First-principles data

When CoB (space group Pnma) (+0.8% biaxial strain in the (001) plane) is calculated with rev-vdW-DF2, the cell volume per atom is 7.7 Å3/atom. Experimentally, unstrained CoB (Pnma) has a volume of 7.86 Å³/atom (diffraction).

When CsRb2InCl4 (space group P2/m, #10) is calculated with PET-OMat-S (machine-learned potential), the cell volume per atom is 38.3 Å3/atom.

When TiHfWC3 (space group Imm2, #44) is calculated with HSE12s, the cell volume per atom is 10.7 Å3/atom.

We ran DFT-HSE06 on MnHfCl6 (space group R-3, #148) and found that its cell volume per atom is 25.3 Å3/atom.

We ran DFT-PBEsol on ScGaO3 (space group R-3c, #167) and found that its cell volume per atom is 10.3 Å3/atom.

When MgTiCuZn (space group F-43m, #216) ((110) in-plane biaxial strain of +2%) is calculated with SevenNet-l3i5 (machine-learned potential), the cell volume per atom is 15.9 Å3/atom.

We ran DFT-PBEsol on LiLaSn2O6 (space group R3, #146) and found that its cell volume per atom is 12.5 Å3/atom.

When MoRh2Zn (space group P4/mmm) is calculated with PET-MAD-S 1.6 (machine-learned potential), the cell volume per atom is 14.0 Å3/atom.

We ran PET-OMAD-S (machine-learned potential) on InN and found that its cell volume per atom is 15.5 Å3/atom. In the lab, InN (P63mc) shows a volume of 15.39 Å³/atom (diffraction).

When LaYV2O8 (space group I-4) (-2% biaxial strain in the (100) plane) is calculated with DFT-r2SCAN, the cell volume per atom is 12.4 Å3/atom.

We ran SevenNet-0+D3(BJ) (machine-learned potential) on InGaSSe2 (space group Cc) and found that its cell volume per atom is 25.2 Å3/atom.

We ran r²SCAN0 on MgAl2Se4 spinel and found that its cell volume per atom is 21.9 Å3/atom.

We ran DFT-r2SCAN on TiTaCo2Si2 (space group Amm2) and found that its cell volume per atom is 13.0 Å3/atom.

When Y2TeSeF2 (space group C2/m) (+0.5% biaxial strain in the (010) plane) is calculated with DFT (LDA), the cell volume per atom is 21.5 Å3/atom.

We ran DFT-PBEsol on Ag3BiTe4 (space group I4/mmm, #139) and found that its cell volume per atom is 26.0 Å3/atom.

When Cu2CdTiS4 (space group I-42m, #121) is calculated with PET-MAD-S 1.6 (machine-learned potential), the cell volume per atom is 20.0 Å3/atom.

We ran EAM (force field) on Zr4NiPd (space group P4/mmm, #123) and found that its cell volume per atom is 19.5 Å3/atom.

When GeS2 (space group Pa-3, #205) is calculated with rev-vdW-DF2, the cell volume per atom is 18.3 Å3/atom. In experiments on GeS2 (I-42d), the volume is 22.88 Å³/atom (diffraction).

We ran EAM (force field) on Ti4Al3Ag (space group I4/mmm, #139) and found that its cell volume per atom is 17.6 Å3/atom.

When ZrTiZn4 (space group F-43m, #216) is calculated with BEEF-vdW, the cell volume per atom is 16.3 Å3/atom.

When NiSnF6 (space group R-3) (-2% uniaxial strain along [0001]) is calculated with DFT (LDA), the cell volume per atom is 11.7 Å3/atom. When unstrained NiSnF6 (R-3) is measured, the volume is 13.18 Å³/atom (diffraction).

We ran DFT (LDA) on BaAu2Sn2 (space group P21/m) and found that its cell volume per atom is 25.1 Å3/atom. As measured, BaAu2Sn2 (P4/nmm) has a volume of 25.76 Å³/atom (273 K, diffraction).

We ran vdW-DF3-opt2 on VNi2Si3 (space group P-4m2, #115) and found that its cell volume per atom is 13.4 Å3/atom.

We ran DFT-PBEsol on MgHfZn (space group I4mm, #107) and found that its cell volume per atom is 18.5 Å3/atom.

When Rb2SBr4 (space group I4/mmm, #139) is calculated with optB88-vdW, the cell volume per atom is 36.3 Å3/atom.

When GaAl6BN8 (space group P-4m2, #115) ((001) in-plane biaxial strain of +2%) is calculated with DFT-r2SCAN, the cell volume per atom is 10.1 Å3/atom.

When SrGaN (space group P4/nmm) is calculated with r²SCAN+D3(BJ), the cell volume per atom is 18.4 Å3/atom.

When Ir (space group I4/mmm, #139) is calculated with DFT (LDA), the cell volume per atom is 14.2 Å3/atom. Experimentally, Ir (Fm-3m) has a volume of 14.15 Å³/atom (diffraction).

We ran vdW-DF2 on PtPdCuSn (space group I-4m2, #119) and found that its cell volume per atom is 17.6 Å3/atom.

When Ga3NAs2 (space group P3m1, #156) is calculated with DFT-PBEsol, the cell volume per atom is 18.7 Å3/atom.

When AgZnAsO4 (space group I-4, #82) is calculated with SevenNet-l3i5 (machine-learned potential), the cell volume per atom is 15.6 Å3/atom.

We ran DFT-HSE06 on Mo3PdSe8 (space group R-3, #148) and found that its cell volume per atom is 20.0 Å3/atom.